DFT results

[DFT-PBE] WMoTe4 (Pm): density of states within about 0.4 eV of the Fermi energy = 0.327 states/eV per atom
[GFN1-xTB (tight binding)] GaB₅N₅P (P3m1): density of states within about 0.4 eV of the Fermi energy = 0.392 states/eV per atom
[PW91] Ir₅Sn₇ (I4mm), under uniaxial strain of +1.5% in the [001] direction (remark: doubtful): density of states within about 0.4 eV of the Fermi energy = 0.375 states/eV per atom
[DFT (LDA)] TaNbC₂ (P-6), (0001) plane strained biaxially by -2.4%, remaining dimensions unchanged: density of states within about 0.4 eV of the Fermi energy = 0.510 states/eV per atom
[PW91] W₂SeO₉ (P4/mmm), under an applied pressure of 1.5 GPa (remark: doubtful): density of states within about 0.4 eV of the Fermi energy = 0.302 states/eV per atom
[DFT (LDA)] Ta₅C₆ (P6₃/mcm) (remark: doubtful: the average over energy may be far from the value at the Fermi level itself, and can even change the other way): density of states within about 0.4 eV of the Fermi energy = 0.319 states/eV per atom
[RPBE] SnCoO₂ (Pmmm) (remark: doubtful): density of states within about 0.4 eV of the Fermi energy = 0.654 states/eV per atom
[DFT-r2SCAN] TaNbO4 (P21/c): density of states within about 0.4 eV of the Fermi energy = 0.393 states/eV per atom
[LAK] GaAl5N3As3 (P3m1): density of states within about 0.4 eV of the Fermi energy = 0.056 states/eV per atom
[DFT-r2SCAN] TaIrO₄ (Pmmm) (remark: doubtful: the average over energy may be far from the value at the Fermi level itself, and can even change the other way): density of states within about 0.4 eV of the Fermi energy = 0.347 states/eV per atom
[DFT-PBEsol] CoAgAl₂ (P4/mmm), AFM stacking of FM (001) layers: density of states within about 0.4 eV of the Fermi energy = 0.377 states/eV per atom, largest atomic spin magnetic moment = 0.536 μ_B, energy relative to the ferromagnetically initialized state = -2.53 meV per Co atom
[DFT-PBE] TiPtSi (Pnma), in the unit cell of ZrPtSi: density of states within about 0.4 eV of the Fermi energy = 0.575 states/eV per atom, Hill shear modulus = 68.02 GPa, VRH Young's modulus = 170.8 GPa
[vdW-DF-cx] Ir₂CoNi₅Si₈ (Pm): density of states within about 0.4 eV of the Fermi energy = 0.323 states/eV per atom
[r2SCAN+rVV10] CaCdZn₁₀ (P6/mmm): density of states within about 0.4 eV of the Fermi energy = 0.320 states/eV per atom
[DFT-PBEsol] Nb₄AlC₃ MAX phase, under uniaxial strain of -1.5% in the [1-100] direction: density of states within about 0.4 eV of the Fermi energy = 0.286 states/eV per atom, elastic strain energy = 3.489 meV/atom, uniaxial stress (+ tensile, − compressive) = -5.793 GPa
[DFT-PBEsol] AuCo₂Sn (P-6m2), AFM stacking of FM (0001) layers (remark: doubtful): density of states within about 0.4 eV of the Fermi energy = 1.550 states/eV per atom
[DFT-PBEsol] WMoC (Pnc2): density of states within about 0.4 eV of the Fermi energy = 0.521 states/eV per atom
[DFT-PBE] Ru6MoSi6 (P6/mmm) (remark: doubtful: the average over energy may be far from the value at the Fermi level itself, and can even change the other way): density of states within about 0.4 eV of the Fermi energy = 0.697 states/eV per atom
[DFT-PBEsol] Cu₃Mn (Pmmm): density of states within about 0.4 eV of the Fermi energy = 0.617 states/eV per atom, largest atomic spin magnetic moment = 3.290 μ_B
[DFT-r2SCAN] Zr4Co7Ge6 (Im-3m), +0.5% uniaxial strain along [001]: density of states within about 0.4 eV of the Fermi energy = 0.438 states/eV per atom, elastic strain energy = 0.259 meV/atom, uniaxial stress (+ tensile, − compressive) = 1.184 GPa
[DFT-PBEsol] MnCu₇Bi₄ (Amm2): density of states within about 0.4 eV of the Fermi energy = 0.428 states/eV per atom, spin polarisation of the electronic states near the Fermi level = -15.78 %, largest atomic spin magnetic moment = 3.284 μ_B
[DFT-PBE] InSb (Cmcm): density of states within about 0.4 eV of the Fermi energy = 0.415 states/eV per atom
[DFT-r2SCAN] NbTi₂Mo₃N₆ (P3m1), under an applied pressure of 7.5 GPa: density of states within about 0.4 eV of the Fermi energy = 0.484 states/eV per atom
[DFT-PBEsol] C14 Laves phase TiFe₂ (P6₃/mmc), -4.5% (0001) biaxial strain: density of states within about 0.4 eV of the Fermi energy = 1.196 states/eV per atom, spin polarisation of the electronic states near the Fermi level = 1.93 %, largest atomic spin magnetic moment = 0.789 μ_B, elastic strain energy = 70.78 meV/atom, avg. in-plane stress (+ = tension) = -22.63 GPa; vs observed: TiFe2 (P63/mmc): ordered moment 1.4 μB (for Fe, the largest, on the 6h site, at 4 K)
[SCAN] NbW₂CN₂ (P3m1), under an applied pressure of 2 GPa: density of states within about 0.4 eV of the Fermi energy = 0.490 states/eV per atom
[DFT-PBEsol] HfNbO₄ (P2₁/c) (remark: doubtful): density of states within about 0.4 eV of the Fermi energy = 0.506 states/eV per atom
[DFT-PBE] Se₂MoO₉ (Cmmm) (remark: doubtful): density of states within about 0.4 eV of the Fermi energy = 0.294 states/eV per atom
[revPBE] NbSn₃S₈ (R-3m) (remark: doubtful): density of states within about 0.4 eV of the Fermi energy = 0.301 states/eV per atom
[BLYP] MnVO₄ (Cmcm): density of states within about 0.4 eV of the Fermi energy = 0.422 states/eV per atom, spin polarisation of the electronic states near the Fermi level = -68.40 %, largest atomic spin magnetic moment = 1.992 μ_B
[DFT-PBEsol] Al₄C₂TeSe (R3m): density of states within about 0.4 eV of the Fermi energy = 0.102 states/eV per atom
[DFT-PBEsol] Zr3CoNi4Si4 (Pm): density of states within about 0.4 eV of the Fermi energy = 0.684 states/eV per atom
[DFT-PBEsol] CoPdNi₂Si₈ (Cm), under an applied pressure of 3 GPa: density of states within about 0.4 eV of the Fermi energy = 0.212 states/eV per atom